defect chalcopyrite HgGa2Se4; DFT (LDA); cell volume per atom: 24.3 Å^3/atom
NdTe2 [#129]; r2SCAN+D4; cell volume per atom: 30.8 Å^3/atom [measured: volume = 29.30 Å³/atom (diffraction)]
CsCuS6 [#2]; rev-vdW-DF2; cell volume per atom: 25.0 Å^3/atom [measured: volume = 25.24 Å³/atom (diffraction)]
MnGeP2 [I-42d]; BLYP; cell volume per atom: 21.6 Å^3/atom
RhSi [P21/c]; SCAN; cell volume per atom: 12.9 Å^3/atom [measured: volume = 13.04 Å³/atom (diffraction)]
LiFePO4 [#62]; PBE0; cell volume per atom: 10.4 Å^3/atom [measured: volume = 10.40 Å³/atom (293 K, diffraction)]
Li2In2SiS6 [#9]; SCAN; cell volume per atom: 22.2 Å^3/atom [measured: volume = 21.87 Å³/atom (296 K, diffraction)]
half-Heusler TiNiSn; revPBE+D3; cell volume per atom: 16.7 Å^3/atom [measured: volume = 17.44 Å³/atom (diffraction)]
Tl4PbTe3 [I4/mcm]; MS2; cell volume per atom: 31.3 Å^3/atom [measured: volume = 31.96 Å³/atom (diffraction)]
Sn2P2Se6 [#14]; AM05; cell volume per atom: 25.4 Å^3/atom [measured: volume = 25.25 Å³/atom (diffraction)]
Ba2SmInTe5 [#36]; DFT-PBEsol; cell volume per atom: 35.3 Å^3/atom [measured: volume = 35.76 Å³/atom (153 K, diffraction)]
diaspore (AlO(OH)); AM05; cell volume per atom: 7.3 Å^3/atom [measured: volume = 7.38 Å³/atom (diffraction)]